Simulation summary

According to SevenNet-l3i5 (machine-learned potential), SrLa2ZrO6 [R3] has a volume per atom of 16.5 Å^3/atom. At the HISS level, delafossite GaCuO2 [#166] (remark: without LO-TO splitting) shows a highest Γ-point phonon frequency of 762 1/cm. In experiments on GaCuO2 (R-3m), the highest zone-centre phonon is 729 cm⁻¹ (rhombohedral delafossite, Raman spectroscopy). According to PBEsol+SOC, hexagonal GaB2 [#191] has a theoretical E_gap of 0.00 eV. According to PET-OMAD-S (machine-learned potential), PdTeSe4 [P2/m] has a bulk modulus of 29 GPa. At the DFT (PBEsol) level, tetragonal ordered Sr0.75Ca0.25S [#123] shows a theoretical E_gap of 2.25 eV. At the r2SCAN+D3(BJ) level, orthorhombic ZnRbKSe2 [#46] (remark: doubtful) shows a directional harmonic mean hole mass ⟨1/m_h*⟩⁻¹ of 1.623 m0. At the AM05 level, cubic SnAuAg [#216] shows a volume per atom of 21.9 Å^3/atom. According to B3LYP+SOC, In6AlAs7 [R3m] (on the lattice of In6AlP7) has a theoretical minimum vertical band gap of 1.249 eV. According to TPSS, CsRb2KS2 [P-4m2] (+1.2% uniaxial strain along [100]) has a theoretical E_gap of 2.41 eV. At the r2SCAN meta-GGA level, rhombohedral PdTe [#160] shows an a-axis length of 11.19 Å, a c lattice constant of 3.770 Å, a density of 8.548 g cm⁻³ and a mean nearest-neighbour distance of 2.689 Å. Experimentally, PdTe (kotulskite, nickeline type, P63/mmc) has a density of 9.18 g/cm³. At the HSE06 hybrid DFT level, Ti2TaB6 [P6/mmm] (remark: doubtful: it includes the strain energy of another functional's geometry) shows a formation energy of -1.05 eV per atom. According to HSE06 hybrid DFT, trigonal YLu5O9 [#156] has a theoretical E_gap of 5.61 eV. At the r2SCAN meta-GGA level, trigonal CuW2 [#164] shows a density of 16.20 g cm⁻³, a mean nearest-neighbour distance of 2.596 Å, an a-axis length of 4.434 Å, a c lattice constant of 2.596 Å and an avg. NN distance at the Cu site (14 neighbors) of 2.855 Å. At the r2SCAN meta-GGA level, tetragonal In2Zn2PtPdTi2 [#115] (remark: without LO-TO splitting) shows a highest Γ-point phonon frequency of 236 1/cm. At the DFT (PBEsol) level, AlSc3GaN5 [R3m] shows a directional harmonic mean hole mass ⟨1/m_h*⟩⁻¹ of 0.596 m0, a Hill-averaged shear modulus G_H of 144.2 GPa, a polycrystalline Young's modulus (Hill) of 355.5 GPa, a C11 of 440.5 GPa and a C12 of 127.2 GPa. According to HSE06 hybrid DFT, Ir2ZnGe [P4/mmm] (remark: doubtful) has a ⟨v_F⟩ of 3.763 10⁵ m/s.